crystal; symmetry; case; method; atomic volume [Å^3/atom]; experimental value
LaZn3Sb3; R-3; -; HSEsol; 26.5; -
orthorhombic GaNOZn; Pmn2₁, #31; spin polarisation off; DFT-r2SCAN; 11.6; -
double perovskite MnNiO₆Tl₂; -; -; r2SCANh; 10.8; -
Mg2PdAgSnSb; Pmm2; -; r2SCAN+rVV10; 21.5; -
triclinic MoNaO₂; P-1, #2; -; r2SCAN+U; 10.6; -
Mo3Ir; Pm-3n; -; DFT-r2SCAN; 15.3; -
Li4Al8Nb3VN16; P21; -; DFT-r2SCAN; 11.2; -
orthorhombic F₅Fe₃O; Cmmm, #65; -; r2SCAN+U; 11.8; -
tetragonal BCuS₂; P-4m2, #115; -; DFT-r2SCAN; 14.1; -
triclinic Ga₁₁O₄₈Ti₂V₁₁; P1, #1; -; DFT-r2SCAN; 9.8; -
monoclinic As₂PbTe₄; C2/m, #12; -; r2SCAN+rVV10; 31.4; -
cubic AlSb; F-43m, #216; -; HSE06+D3; 28.2; volume 28.86 Å³/atom (diffraction)
rhombohedral InNa₂S₄Sb; R-3m, #166; -; r2SCANh; 21.8; -
cubic MgRh₂S₄; Fd-3m, #227; -; DFT-r2SCAN; 18.5; -
Au4WO5; I4; -; r2SCAN+U; 15.3; -
rhombohedral CuIrO₂; R-3m, #166; -; DFT-r2SCAN; 12.2; -